First-principles data

- CrCTe in Pmn21, -2% biaxial strain in the (010) plane: DFT-PBE lattice parameter along the a axis 3.326 Å, unit-cell edge length b 4.813 Å, c-axis length 5.673 Å, mass per unit volume 7.008 g/cc, mean NN distance 2.065 Å, smallest first-neighbour distance of carbon 2.012 Å
- TaNbW2S8 in P1, -1% biaxial strain in the (100) plane: r²SCAN+D3(BJ) volume per atom 18.4 Å³/atom
- Pb2CaTa3O9 in P4/mmm: MACE-MPA-0 (machine-learned potential) lowest zone-center optical phonon frequency (negative if imaginary) -86.84 1/cm
- ordered PtGe0.5Si0.5 in Pmma, +2% biaxial strain in the (001) plane: DFT-PBEsol volume per atom 15.4 Å³/atom
- KNaIn7 in P3m1: DFT-PBE DOS near EF (about ±0.2 eV) 0.473 states/eV per atom
- Sn4PtTe10 in P-3m1, at 6 GPa: rev-vdW-DF2 volume per atom 27.2 Å³/atom
- ZnSn2GeO4 in Cm, -2.4% biaxial strain in the (100) plane: DFT-PBE E(ε) − E(0) 8.804 meV per atom, mean in-plane normal stress in the tension-positive convention -3.446 GPa
- Fe5Co3Pt2 in R-3m: PET-OMat-S (machine-learned potential) volume per atom 12.7 Å³/atom
- ordered AlAs0.5Sb0.5 in R3m: DFT-PBEsol formation energy from the elements -0.23 eV atom⁻¹
- Na2Nb2O3S3 in R3: DFT-r2SCAN hole eff. mass (directional harmonic avg.) 0.887 m_e
- KLaO2 in R-3m: DFT-PBEsol mass per unit volume 4.788 g/cc, mean NN distance 2.543 Å, lattice parameter along the a axis 3.690 Å, c-axis length 18.53 Å, average distance from the La site to its 6 nearest neighbors 2.438 Å; vs measured: density = 4.72 g/cm³ (α-NaFeO2 type, X-ray density), a = 3.7, c = 18.71 Å (α-NaFeO2 type, X-ray powder diffraction)
- Pd3Cu3Sn2 in R-3m: DFT-PBE DOS near EF (about ±0.2 eV) 0.342 states/eV per atom
- TiNbC2 in P4/mmm: DFT-r2SCAN elastic Debye temperature θD 855.3 K
- NaSbTe2 in R-3m: LAK computed band-gap energy 1.00 eV; vs measured: NaSbTe2 (alloy, Fm-3m): band gap = 0.47 eV
- HfZr2Se6 in C2/m: SevenNet-l3i5+D3(BJ) (machine-learned potential) (remark: without LO-TO splitting) ω_max(Γ) 256 1/cm
- InScO3 in R3m: DFT-r2SCAN formation energy from the elements -2.78 eV atom⁻¹
- PtPdCo4 in R-3m: PET-OMat-S (machine-learned potential) lowest zone-center optical phonon frequency (negative if imaginary) -76.91 1/cm
- α-quartz SiO2 in P3221: r²SCAN+D3(BJ) computed Eg (direct) 6.686 eV; vs measured: SiO2 (P42/mnm): optical gap = 8.75 eV (single crystal, 290 K, optical absorption threshold)
- Zn2NCl in P3m1: PBE+D3(BJ) (remark: doubtful: the k-mesh, or the interpolation on it, may be too coarse; without LO-TO splitting) ω_max(Γ) 585 1/cm
- 4H-Si in P63/mmc, +2% biaxial strain in the (11-20) plane: PBE0 computed Eg (direct) 2.554 eV; vs measured: unstrained Si (phase not stated): smallest direct gap = 3.4 eV (4.2 K, at the Γ point)
- Cu2NiO4 in Imma, -1.5% biaxial strain in the (001) plane: DFT-PBE maximum first-shell O–neighbour separation r_max 1.984 Å, strain component in the direction normal to (001) 2.125 %
- Si4C3Ge in Amm2: DFT (LDA) DOS near EF (about ±0.2 eV) 0.103 states/eV per atom
- Mn15Co in Pm-3m: PET-OMat-S (machine-learned potential) formation energy from the elements 0.05 eV atom⁻¹
- PtAgCuAl in Pmmm, +1.6% uniaxial strain along [010]: SevenNet-l3i5 (machine-learned potential) E(ε) − E(0) 0.895 meV per atom, uniaxial stress σ (positive in tension) 1.234 GPa